Computed values

With HSE12s, we obtain for tetragonal AuCuPt2 in I4/mmm, #139 (cell parameters taken from Pt2CuZn) a calculated energy band gap of 0.0 eV. With DFT (r2SCAN), we obtain for CdSe in R3m a D_calc of 5.505 g/cm³, an average nearest-neighbor distance of 2.656 Å, an a of 4.340 Å, a length of lattice vector c of 53.09 Å and an average distance from the Cd site to its 4 nearest neighbors of 2.657 Å. Experimentally, CdSe (hexagonal, P63mc) has a density of 5.68 g/cm³ (single crystal, 293 K). With DFT (LDA), we obtain for orthorhombic Cr4V3W5 in Imm2, #44 (remark: doubtful: it includes the strain energy of another functional's geometry) a ΔE_mix vs. Fm-3m VW3 and Fm-3m VCr3 of 53.65 meV per atom. Calculations on monoclinic AgAuZr10 in C2/m, #12 with DFT-PBEsol yield a D_calc of 8.021 g/cm³, an average nearest-neighbor distance of 2.963 Å, an a of 9.484 Å, a unit-cell parameter b of 7.409 Å, a length of lattice vector c of 7.553 Å and a β (conventional cell) of 108.3 deg. Calculations on orthorhombic CaCuGa2Si in Imm2, #44 with PET-OMat-S (machine-learned potential) yield a G_Hill of 34.11 GPa, an E_Hill of 87.86 GPa, a VRH Poisson's ratio of 0.288, a polycrystalline longitudinal elastic wave velocity vl of 4.792 km s⁻¹, an aggregate shear-wave velocity VS of 2.615 km s⁻¹ and a Debye temperature (elastic) of 331.0 K. With DFT (r2SCAN), we obtain for NbPtSi2 in P4/nmm an average DOS within approximately ±0.2 eV of the Fermi level of 0.483 states/eV per atom. Calculations on tetragonal AgF5K2 in P4/mmm, #123 with r2SCAN+D3(BJ) (remark: doubtful: it includes the strain energy of another functional's geometry) yield a ΔHf of -2.1 eV/atom. Calculations on rhombohedral Br3CsPb in R-3c, #167 with hybrid DFT (HSE06) yield a volume per atom of 42 Å³ per atom. Measurements on Br3CsPb (Pnma) find a volume of 39.66 Å³/atom (293 K, diffraction). Calculations on orthorhombic Cl2O4PbSb2Sr in Amm2, #38 with optB86b-vdW yield a me* of 0.60 mₑ. Calculations on trigonal IrLiS2 in P-3m1, #164 with DFT (LDA) (remark: doubtful) yield a static dielectric constant κ of 17. Calculations on Fr2RbBiF6 in Fm-3m with N12 yield a me* of 1.12 mₑ. Calculations on orthorhombic H2HfSe in Pmn2_1, #31 (+1% uniaxial strain parallel to [100]) with DFT (r2SCAN) yield a volume per atom of 12 Å³ per atom.